Simulation summary

compound, symmetry, case, functional, result, measured
2H-CuO₂Y, -, -, PBE0, theoretical minimum vertical band gap 4.951 eV, -
LiNaRb₂Te₂, "P-4m2, No. 115", -, AM05, theoretical minimum vertical band gap 2.275 eV, -
Mg₂O₄SnZn, "Pmm2, No. 25", -, HSE06 hybrid DFT, theoretical minimum vertical band gap 2.605 eV; hole effective mass (harmonic mean over directions) 0.802 mₑ, -
BiKO₂, "C2/c, No. 15", (010) in-plane biaxial strain of +3%, B1WC, theoretical minimum vertical band gap 2.754 eV, -
AlGaIn₃Sb₅, "Cm, No. 8", at 4 gigapascals, r2SCAN meta-GGA, theoretical minimum vertical band gap 0.848 eV, -
O₃Te, "Pnna, No. 52", -, HSE06 hybrid DFT, theoretical minimum vertical band gap 3.307 eV, -
Cd₃S₇Zn₄, "R3m, No. 160", -, DD-r2SCANH, theoretical minimum vertical band gap 2.802 eV, -
NaZn2GaO4, I-42m, "+2% biaxial strain in the (110) plane, other dimensions held", PBEsol+U, theoretical minimum vertical band gap 2.074 eV, -
BaPdTe, "F-43m, No. 216", -, HSE06 hybrid DFT, theoretical minimum vertical band gap 1.439 eV, -
GeO₆SiSn, "P312, No. 149", "under biaxial strain of -4.5% in the (0001) plane, other dimensions fixed", HSE06 hybrid DFT, theoretical minimum vertical band gap 6.055 eV; total energy per atom referenced to zero strain 88.84 meV atom⁻¹; mean in-plane stress (negative in compression) -36.66 GPa, -
Cs₃HO₄Te, "P-43m, No. 215", -, mBEEF, theoretical minimum vertical band gap 1.411 eV, -
W3S5Te, Cm, -, rev-vdW-DF2, theoretical minimum vertical band gap 1.103 eV, -
BiF₅Ge, "C2/c, No. 15", keeping the SnBiF₅ lattice, HSE06 hybrid DFT, theoretical minimum vertical band gap 4.018 eV, -
delafossite CuLaO₂, "R-3m, No. 166", -, HSE06 hybrid DFT, theoretical minimum vertical band gap 4.015 eV, -
Al₂PSb, "P-4m2, No. 115", (110) in-plane biaxial strain of -2%, HSE06 hybrid DFT, theoretical minimum vertical band gap 1.119 eV, -
AsSe2S3F, P1, -, DFT-LDA, theoretical minimum vertical band gap 1.079 eV, -
Li₃Sb, "Pm-3n, No. 223", -, WC, theoretical minimum vertical band gap 0.480 eV, "Li3Sb (Fm-3m): smallest direct gap 3.1 eV (film, optical)"
Al₂InN₃, "Imm2, No. 44", "under biaxial strain of +1% in the (010) plane, other dimensions fixed", GLLB-SC, theoretical minimum vertical band gap 3.101 eV, -
AgCs₂H₆Rh, "P-3m1, No. 164", -, GGA-PBEsol, theoretical minimum vertical band gap 2.543 eV, -
geikielite (MgTiO3), R-3, -4.5% uniaxial strain along [0001], DD-r2SCANH, theoretical minimum vertical band gap 5.944 eV, unstrained MgTiO3 (R-3): band gap 3.7 eV (298 K)
Ag2HgSnS4, I-42m, -1% uniaxial strain along [001], HSE06 hybrid DFT, theoretical minimum vertical band gap 0.997 eV; total energy per atom referenced to zero strain 0.237 meV atom⁻¹; uniaxial stress σ (positive in tension) -0.302 GPa, "unstrained Ag2HgSnS4 (wurtzite-stannite, Pmn21): band gap 1.32 eV"
InAlPSb, R3m, -, HSE06 hybrid DFT, theoretical minimum vertical band gap 0.246 eV, -
Cd₂P₂Sr, "P-3m1, No. 164", -, GLLB-SC, theoretical minimum vertical band gap 1.637 eV, "band gap 1.29 eV (a direct gap, at 298 K, by photoluminescence, on a powder)"
GeO₈Sn₃, "Pmmm, No. 47", keeping the HfSn₃O₈ lattice, GW (G0W0 from r2SCAN), theoretical minimum vertical band gap 1.834 eV, -